r²SCAN gives Ba₆Ni₃O₁₁ in Immm an atomic volume of 15.3 Å3/atom. r²SCAN predicts that ThMn2Si2 in I4/mmm has an atomic volume of 17.6 Å3/atom. When it is measured, the volume is 16.70 Å³/atom (diffraction). r²SCAN+rVV10 predicts that AgO₅PTi in C2/c (spin polarisation off) has an atomic volume of 11.5 Å3/atom. r²SCAN predicts that HfO₄Zn₂ in Pbca has an atomic volume of 11.3 Å3/atom.